## Mn2IrSi (F-43m), Ge substituting for Si, 1 in 8
DFT (PBEsol) results
a-axis length: 5.774 Å
average bond length at the dopant site (8 nearest neighbors): 2.538 Å
volumetric strain based on volume per atom: 0.615 %

## Ga2Si2O7 (C2/m), (110) surface, 4.8 Å film
HISS results
ionization energy: 9.74 eV

## orthorhombic FeCoNi₆ (Cmcm)
EAM (force field) results
modulus of rigidity (Hill average): 75.69 GPa
Hill-averaged Young's modulus: 198.0 GPa
highest Γ-point phonon frequency of the simulation cell: 316.7 1/cm
mixing energy relative to CoNi₃ and FeNi₃ in the I4/mmm structure: -3.259 meV per atom
Poisson's ratio (Hill): 0.308
longitudinal acoustic velocity (polycrystalline average): 5.562 km s⁻¹

## tetragonal Mg₂Y₃ (P4/mmm)
DFT (PBEsol) results
remark: without LO-TO splitting
top zone-centre optical mode: 230 1/cm

## orthorhombic Cu₂CdSiTe₄ (Fmm2)
PET-OMat-S (machine-learned potential) results
volume: 28.7 Å^3/atom

## 3R-niobium disulphide
optPBE-vdW results
volume: 20.3 Å^3/atom

## orthorhombic RbKCdSn (Amm2)
PET-OMat-S (machine-learned potential) results
ΔHf: -0.22 eV atom⁻¹

## Ca2In2Bi3, (001) film, about 10 Å thick ({0001} on the underlying hexagonal axes), with Tl for the outermost In
DFT (PBEsol) results
mean distance to the closest neighbouring atom: 3.167 Å
thickness between the outermost atoms: 8.279 Å
nearest-neighbour distance from a substitution site to the rest of the slab: 3.173 Å

## cubic Fe₅Si₃ (Im-3m), Mn-on-Fe substitution (next to 8 Fe), Mn doping level: 5%
PBEsol+DMFT results
long-time d-shell moment in the paramagnet (maximum over sites): 2.573 μB
max. instantaneous d moment: 2.940 μB

## Mo₂GaC MAX phase (P6₃/mmc), (10-10) slab, film thickness 13.1 Å
hybrid DFT (HSE06) results
remark: doubtful: it includes the strain energy of another functional's geometry
E_surf: 2.84 J/m2

## monoclinic Mg₃RhZn₈ (Cm), neutral Zn vacancy defect (site 3 of 4), calculated in a cell of 36 atoms
DFT (PBEsol) results
remark: doubtful: a label or description may not fit the structure that was computed
average DOS within approximately ±0.4 eV of the Fermi level: 0.272 states/eV per atom

## hexagonal LaRuIn (P-62m), (10-10) slab, film thickness 12.9 Å
PET-OMAD-S (machine-learned potential) results
E_surf: 1.03 J/m2

## ScHfRhZn (F-43m), Fe substituting for Rh, 1 in 8
hybrid DFT (HSE06) results
remark: doubtful: it includes the strain energy of another functional's geometry
ΔE_sub: 2.81 eV

## orthorhombic Co₂Pt₂Cu (Imm2), (1 1 0) slab, film thickness 4.3 Å
SOGGA results
average DOS within approximately ±0.2 eV of the Fermi level: 1.028 states/eV per atom
electron spin polarization in an energy window around EF: -63.27 %
highest spin moment of any atom: 1.909 μB

## ScZr3Cu4 (P4/mmm)
DFT (r2SCAN) results
a-axis length: 3.235 Å
c-axis length: 13.12 Å
theoretical density: 6.924 g/cm^3
mean distance to the closest neighbouring atom: 2.810 Å
minimum nearest-neighbour distance: 2.806 Å

## tetragonal tantalum tetratelluride (P4/mcc)
DFT (PBEsol) results
volume: 28.8 Å^3/atom
measured: TaTe4 (P4cc): volume 28.89 Å³/atom (diffraction)

## orthorhombic NaHgPO₄ (Cmcm), S-on-O substitution (site 2 of 2), 1 in every 16 substituted
r2SCAN+D3(BJ) results
calculated maximum bandgap in the neighbourhood of the Fermi energy: 1.273 eV
calculated occupied-unoccupied gap: 1.273 eV

## tetragonal AgHg₂GaS₄ (I-42m), Cd-on-Ag substitution, 1 in every 4 substituted
DFT (r2SCAN) results
ΔE_sub: -0.20 eV

## monoclinic WMo₂S₃Te₃ (Cm), ultrathin sheet, 2 monolayers
optPBE-vdW results
remark: doubtful
E_vac − EF: 5.98 eV

## Ag5Cu2 (R-3m), (11-20) surface, 7.0 Å film
r2SCAN+SOC results
remark: doubtful: it includes the strain energy of another functional's geometry
E_surf: 1.12 J/m2

## CoNiZnGe (F-43m), (110) surface, 6.0 Å film
r2SCAN+rVV10 results
E_vac − EF: 4.90 eV

## Ti6CuTe2 (P-62m), (10-10) surface, 12.2 Å film
DFT (PBEsol) results
calculated E_gap: 0.00 eV

## tetragonal GaAl₄As₂Sb₃ (I-4m2), (1 0 0) slab, film thickness 8.4 Å
DFT (LDA) results
ionization energy: 5.03 eV

## tetragonal V₂S (P4/nmm), neutral S vacancy defect, 24-atom simulation cell, V-rich chemical potentials
MACE-MPA-0 (machine-learned potential) results
remark: doubtful: it includes the strain energy of another functional's geometry
energy of formation: 0.90 eV